Simulation summary

At the DFT-r2SCAN level, hexagonal Ru6GeSi2 (space group P-6) shows a density of 9.912 g/cm³, a mean distance to the nearest neighbour of 2.390 Å, a lattice constant a of 6.122 Å, a lattice constant c of 3.795 Å and a mean distance from the Ru site to its first shell of neighbours of 2.657 Å.
According to DFT-r2SCAN, tetragonal vanadium ruthenium silicide (V5RuSi2) (space group P-4m2) has a density of 6.740 g/cm³, a mean distance to the nearest neighbour of 2.390 Å, a lattice constant a of 4.644 Å, a lattice constant c of 4.706 Å and a mean distance from the Si site to its 12 nearest neighbours of 2.608 Å.
At the DFT-PBEsol level, hexagonal scandium lanthanum silicide (Sc2LaSi6) (space group P6/mmm) shows a density of 4.075 g/cm³, a mean distance to the nearest neighbour of 2.509 Å, a lattice constant a of 7.056 Å, a lattice constant c of 3.755 Å and a mean distance from the Sc site to its 12 nearest neighbours of 2.992 Å.
At the DFT-PBEsol level, tetragonal Rh-Cu-Al compound RhCuAl3 (space group I4mm) shows a density of 5.967 g/cm³, a mean distance to the nearest neighbour of 2.560 Å, a lattice constant a of 2.942 Å, a lattice constant c of 15.91 Å and a mean distance from the Rh site to its 12 nearest neighbours of 2.688 Å.
According to DFT-PBEsol, rhombohedral cerium titanium aluminum oxide (Ce2TiAlO6) (space group R-3) has a density of 6.680 g/cm³, a mean distance to the nearest neighbour of 2.002 Å, a lattice constant a of 5.466 Å and a mean distance from Ce to its 9 nearest neighbours of 2.598 Å.
At the DFT-r2SCAN level, tetragonal MgBaPF (space group P4/nmm) shows a density of 3.958 g/cm³, a mean distance to the nearest neighbour of 2.620 Å, a lattice constant a of 4.319 Å, a lattice constant c of 9.518 Å and a mean distance from the P site to its 4 nearest neighbours of 2.601 Å. Experimentally, it has a = 4.31, c = 9.503 Å (LaOAgS-type (1111) tetragonal, 293 K, powder XRD).
At the DFT-r2SCAN level, NaNO2 (space group Imm2) shows a density of 2.238 g/cm³, a mean distance to the nearest neighbour of 1.556 Å, a lattice constant a of 3.464 Å, a lattice constant b of 5.381 Å, a lattice constant c of 5.493 Å and a mean distance from the Na site to its 7 nearest neighbours of 2.463 Å. As measured, NaNO2 (Imm2) has a density of 2.168 g/cm³ (β, 298 K) and a = 3.665, b = 5.358, c = 5.67 Å (diffraction, on the paper's own axes).
At the HSE06+D3 level, hexagonal aluminum sulfide (AlS) (space group P6_3/mmc) shows a density of 2.223 g/cm³, a mean distance to the nearest neighbour of 2.301 Å, a lattice constant a of 3.547 Å, a lattice constant c of 16.19 Å and a mean distance from the Al site to its 4 nearest neighbours of 2.372 Å.
According to DFT-r2SCAN, tetragonal Ru-Cd compound RuCd2 (space group P4/mmm) has a density of 8.543 g/cm³, a mean distance to the nearest neighbour of 2.753 Å, a lattice constant a of 4.702 Å, a lattice constant c of 2.865 Å and a mean distance from the Cd site to its 10 nearest neighbours of 3.004 Å.
According to DFT-r2SCAN, tetragonal Ti-V-Cu compound Ti2VCu (space group P4_2/mmc) has a density of 6.073 g/cm³, a mean distance to the nearest neighbour of 2.475 Å, a lattice constant a of 4.875 Å, a lattice constant c of 4.837 Å and a mean distance from the Cu site to its 12 nearest neighbours of 2.718 Å.
At the DFT-r2SCAN level, Zn4S2SeTe (space group P4mm) shows a density of 5.532 g/cm³, a mean distance to the nearest neighbour of 2.429 Å, a lattice constant a of 3.596 Å, a lattice constant c of 12.36 Å and a mean distance from the Zn site to its 6 nearest neighbours of 2.747 Å.
According to DFT-r2SCAN, trigonal sodium tin chloride (Na2SnCl6) (space group P-31m) has a density of 2.765 g/cm³, a mean distance to the nearest neighbour of 2.534 Å, a lattice constant a of 6.628 Å, a lattice constant c of 5.959 Å and a mean distance from Cl to its nearest neighbour of 2.456 Å.
At the rVV10 level, Ge2PtS6 (space group C2/m) shows a density of 4.874 g/cm³, a mean distance to the nearest neighbour of 2.413 Å, a lattice constant a of 12.73 Å, a lattice constant b of 3.544 Å, a lattice constant c of 8.316 Å and a β of the conventional cell of 104.6 °.
At the DFT-r2SCAN level, ZrPdGa (space group P-6m2) shows a density of 8.583 g/cm³, a mean distance to the nearest neighbour of 2.696 Å, a lattice constant a of 4.427 Å, a lattice constant c of 3.048 Å and a mean distance from the Zr site to its 14 nearest neighbours of 2.986 Å.
At the DFT-PBEsol level, cubic lithium magnesium platinum phosphide (LiMgPtP) (space group F-43m) shows a density of 7.596 g/cm³, a mean distance to the nearest neighbour of 2.634 Å, a lattice constant a of 6.082 Å and a mean distance from the P site to its 8 nearest neighbours of 2.634 Å.
At the DFT-r2SCAN level, SnPbGe3Si3 (space group Pm) shows a density of 5.228 g/cm³, a mean distance to the nearest neighbour of 2.474 Å, a lattice constant a of 5.874 Å, a lattice constant b of 4.121 Å, a lattice constant c of 8.242 Å and a β of the conventional cell of 90.24 °.